Calculated properties

marcasite-type RuTe2 in Pnnm by GGA-PBE => calculated minimum direct band gap 1.072 eV
anti-K2NiF4-type Ca₄Sb₂O by GGA-PBE => formation enthalpy -1.71 eV/atom
ZrHf3Si4 in Pm, at 2 GPa by r²SCAN => density of electronic states g(E) within roughly 0.2 eV on either side of the Fermi level 0.213 states/eV per atom
hexagonal PtGe in P6₃/mmc, hexagonal by GGA-PBEsol => mean atomic volume 16.9 Å³ per atom; vs experimental value: PtGe (Pnma): volume = 16.14 Å³/atom (diffraction)
tetragonal Ni₈CP in P4/mmm, tetragonal by GGA-PBEsol => mean atomic volume 11.6 Å³ per atom
Ba2CdSnH8 in P4mm, -3% biaxial strain in the (001) plane by PBE+D3(BJ) => total energy per atom referenced to zero strain 6.556 meV atom⁻¹, mean biaxial stress (tension positive) -2.343 GPa
orthorhombic PtSi in Pnma, +0.8% uniaxial strain along [001] by GGA-PBE => lattice constant a 5.647 angstrom, b lattice parameter 3.614 angstrom, c 6.041 angstrom, density ρ 12.03 g/cm3, mean nearest-neighbour distance 2.439 angstrom, minimum distance from Si to its nearest neighbors 2.439 angstrom; vs experimental value: PtSi (Pnma): a = 5.577, b = 3.587, c = 5.916 Å (diffraction, on the paper's own axes); unstrained PtSi (MnP type, Pnma): density = 12.394 g/cm³ (X-ray density)
pyrite-type PdS2 in Pa-3 by PBE+D3(BJ) => density ρ 5.568 g/cm3, mean nearest-neighbour distance 2.199 angstrom, lattice constant a 5.881 angstrom, shortest interatomic distance involving Pd 2.493 angstrom; vs experimental value: PdS2 (orthorhombic, Pbca): density = 4.71 g/cm³
rhombohedral AuCuO₂ in R-3m, rhombohedral by r²SCAN => density ρ 8.529 g/cm3, mean nearest-neighbour distance 1.898 angstrom, lattice constant a 3.488 angstrom, c 16.21 angstrom, average Au-site bond length (6 nearest neighbors) 2.209 angstrom
orthorhombic Fe₂CoPt in Pmm2, orthorhombic, (001) in-plane biaxial strain of +1.6% by GGA-PBE => lattice constant a 2.844 angstrom, b lattice parameter 5.794 angstrom, c 9.382 angstrom, density ρ 11.79 g/cm3, mean nearest-neighbour distance 2.484 angstrom, minimum distance from Co to its nearest neighbors 2.424 angstrom
NaPO3 in R-3c, +1.5% biaxial strain in the (0001) plane by r²SCAN => total energy per atom referenced to zero strain 1.331 meV atom⁻¹, mean biaxial stress (tension positive) 1.311 GPa
tetragonal LiLaMn₂F₈ in I422, tetragonal by r²SCAN => net magnetic moment μ 0.00 μB/atom